With HSE06@PBE, we obtain for GeSi3C4 (P3m1) a calculated band gap of 2.92 eV.

With HSEsol, we obtain for GeSi5 (Pmma) (at a pressure of 3 GPa) a calculated band gap of 1.09 eV.

With PBEsol, we obtain for TaNiGe2Si2 (C2) (at 5 GPa) a V/N of 14.1 Å^3/atom.

Calculations on AuIn3 (P6_3/mmc) with r2SCAN+D4 yield a density of states within about 0.2 eV of the Fermi energy of 0.373 states/eV per atom.

With GFN1-xTB (tight binding), we obtain for a nanosheet of MoSe2 (biaxial strain ε_∥ = +1%) (remark: without LO-TO splitting) a highest optical phonon frequency at Γ of 298 cm^-1.

With RPBE, we obtain for Ir2GeSi (Pmn2_1) a calculated band gap of 0.00 eV.

With PET-OMat-S (machine-learned potential), we obtain for CrZrCN (R3m) (remark: not the ground state) a ΔE_f of -0.72 eV/atom.

Calculations on TlBPAs (R3m) with PBE yield a density of states at the Fermi level of 0.145 states/eV per atom.

Calculations on W2SeTe3 (Pm) (+3% uniaxial deformation along [010], cell otherwise fixed) with r2SCAN+rVV10 yield a density of states within about 0.4 eV of the Fermi energy of 0.233 states/eV per atom.

With AM05, we obtain for Cr2Se3 (R-3) a net spin moment of 0.00 μB per atom.

Calculations on VTa2MoSi8 (P4/mmm) with PBE yield a ΔE_f of -0.42 eV/atom.

With PBEsol, we obtain for Li2TaNbO6 (R-3) ((0001) plane strained biaxially by +1.6%) a conduction-band effective mass of 0.59 m_0.

Experiment gives GeTe (R3m) a formation enthalpy of -7.8 kcal/mol, or -0.169 eV/atom (298 K). Calculations on cubic GeTe (Fm-3m) with revPBE yield a ΔE_f of -0.09 eV/atom.

Calculations on Ti2CuAl (Pmmm) with PBE (remark: doubtful: it includes the strain energy of another functional's geometry) yield a ΔE_f of -0.22 eV/atom.

Calculations on ZrNb3WC5 (R3m) with PBE yield a ΔE_f of -0.53 eV/atom.

With PBE, we obtain for CuFeC2O6 (R-3) ((0001) plane strained biaxially by -0.75%) a largest atomic spin magnetic moment of 3.810 Bohr magnetons, an energy relative to the unstrained structure of 1.012 meV per atom and a mean in-plane normal stress in the tension-positive convention of -1.878 GPa.

Calculations on Hg2SeTe (P-4m2) (+5.4% shear strain between [110] and [001]) with WC yield an energy relative to the unstrained structure of 5.180 meV per atom and a shearing stress (τ) of 0.987 GPa.

With LDA, we obtain for Mg2SnSiN4 (I-4) (under uniaxial strain of -0.75% in the [100] direction) a V/N of 11.9 Å^3/atom.

Calculations on Ba2YTaO6 (Fm-3m) (+2% uniaxial deformation along [110], cell otherwise fixed) with PBE yield a ⟨d_NN⟩ of 2.238 Å, a minimum first-shell distance around O of 2.010 Å and a maximum distance from O to its first-shell neighbors of 2.274 Å.

With AM05, we obtain for AgTe3 (R3m) a ΔE_f of 0.13 eV/atom.

Calculations on Cd4S3Se (P3m1) (at a pressure of 2 GPa) with LDA yield a V/N of 24.4 Å^3/atom.

Calculations on TiVSi2 (Cmmm) with rVV10 (remark: doubtful) yield a mean magnitude of the group velocity on the Fermi surface of 3.328 10⁵ m/s.

In the lab, Si3N4 (P31c) shows a volume of 10.49 Å³/atom (diffraction). With GFN1-xTB (tight binding), we obtain for α-Si3N4 (P31c) a V/N of 11.4 Å^3/atom.

With PBE+D3(BJ), we obtain for Hg2PI (R3m) (under uniaxial strain of +1.2% in the [11-20] direction) an a-axis lattice constant of 4.362 Å, a cell parameter along the c axis of 22.98 Å, a crystal density of 7.287 g/cm3, a ⟨d_NN⟩ of 2.611 Å, a minimum first-shell distance around Hg of 2.443 Å and a maximum distance from Hg to its first-shell neighbors of 2.542 Å.